Computed values

BaN2 in C2/c was studied in PBEsol, where its cell volume per atom equals 17.8 Å³ per atom. Experiment gives BaN2 (C2/c) a volume of 18.37 Å³/atom (295 K, diffraction).

ecandrewsite (ZnTiO3) (+0.75% uniaxial strain parallel to [0001]) was studied in r2SCAN+D3(BJ)-ATM, where its calculated energy gap equals 3.48 eV. In experiments on unstrained ZnTiO3 (R-3), the band gap is 3.1 eV.

Within RPA@r2SCAN, NaInGeO4 in I-4, No. 82 is found to have an E_form of -1.81 eV/atom.

Within LDA, Zn2Be3Te5 in I-4m2, No. 119 is found to have a cell volume per atom of 23.8 Å³ per atom.

WPt2Ni in I4/mmm, No. 139 was studied in EAM (force field) (remark: without LO-TO splitting), where its highest Γ-point phonon frequency equals 205 1/cm.

Zn3STe2 in P63mc, No. 186 was studied in r2SCAN+SOC, where its E_form equals -0.63 eV/atom.

Within HSEsol, CaIr3B in Pm-3m, No. 221 is found to have a calculated energy gap of 0.00 eV.

In4P2AsSb in P3m1, No. 156 (under biaxial strain of -3% in the (0001) plane, other dimensions fixed) was studied in r2SCAN, where its lowest zone-center optical phonon frequency (negative if imaginary) equals 27.32 1/cm.

Within HSE12s+SOC, PtAgZn6 in P-6m2, No. 187 is found to have a cell volume per atom of 14.9 Å³ per atom.

Within HISS+SOC, Y2HfP3 in I4/mmm is found to have a calculated energy gap of 0.00 eV.

Within r2SCAN, PbCu2SiSe2Te2 in C2, No. 5 is found to have an E_form of -0.24 eV/atom.

Within PBEsol, Cu4SiGeS4Te2 in Cm is found to have a transverse sound velocity v_t of the polycrystalline aggregate of 2.541 km/s and a Debye temperature from elastic wave velocities of 312.0 K.

Within GW (G₀W₀@r2SCAN), Na2MnSnTe4 in P-4, No. 81 is found to have a calculated energy gap of 1.62 eV.

Within optB88-vdW, LaPtIn3 in I4mm, No. 107 ((001)-plane biaxial strain: +2%) is found to have a density of states within about 0.2 eV of the Fermi energy of 0.500 states/eV per atom, an E_strained − E_unstrained of 1.825 meV atom⁻¹ and a ⟨σ_∥⟩ (tension positive) of 0.156 GPa.

Mg2Ta2O7 in C2/m was studied in HSE06, where its calculated energy gap equals 5.66 eV.

Al2O3 in C2/m was studied in r2SCAN, where its calculated energy gap equals 5.56 eV. In experiments on Al2O3 (hR10, R-3c), the band gap is 8.7 eV (ceramic, >99% purity).